With bond-order (force field), we obtain for zinc-blende CdSe (uniaxial [001] strain of -3%) a strain energy Es of 3.063 meV atom⁻¹ and a σ (uniaxial, tension positive) of -1.189 GPa.

With rev-vdW-DF2, we obtain for hexagonal TiMo2ReTe8 in No. 187 (at 4 GPa) a volume strain εV of -8.310 %.

Calculations on SnGeS4 in Cmmm with DFT-PBE yield a N(E) within ~0.2 eV of EF of 0.160 states/eV per atom.

Calculations on hexagonal PtNiGe in No. 194 with rSCAN yield a N(E) within ~0.2 eV of EF of 0.564 states/eV per atom.

Calculations on rhombohedral YAlO3 in No. 155 with vdW-DF-cx yield a theoretical energy gap of 4.0 eV.

When In0.5Al0.5P (zincblende random alloy, F-43m) is measured, the smallest direct gap is 2.6 eV (film, low-temperature optical absorption). With GW (G0W0@PBE), we obtain for InAlP2 in P-4m2 a theoretical minimum direct energy gap of 2.476 eV.

Calculations on NaScBi2Sb2 in Amm2 with DFT-PBE yield a ΔHf of -0.3 eV/atom.

Calculations on orthorhombic Sr2HfTiO6 in No. 25 with DFT-PBEsol (remark: doubtful) yield an effective mass of electrons of 1.82 m_e.

Calculations on monoclinic Ge2Sb2Se2Te3 in No. 8 with DFT-PBEsol yield a lattice constant a of 13.10 Å, a unit-cell parameter b of 5.849 Å, a lattice constant c of 9.204 Å, a mass density of 6.085 g cm⁻³, a nearest-neighbor distance averaged over all atoms of 2.776 Å and a cell angle beta (conventional cell) of 134.0 degrees.

Calculations on orthorhombic TiWO5 in No. 31 (at 5 GPa) with DFT-r2SCAN yield a theoretical energy gap of 1.3 eV.

Calculations on hexagonal Mg2AsTe2 in No. 194 with optB88-vdW (remark: doubtful) yield a N(E) within ~0.2 eV of EF of 0.712 states/eV per atom.

In experiments on YTaO4 (phase not stated), the optical gap is 5.1 eV (undoped, absorption and luminescence spectra). Calculations on tetragonal YTaO4 in No. 115 (at 4.5 GPa) with DFT-PBEsol yield a theoretical energy gap of 2.3 eV.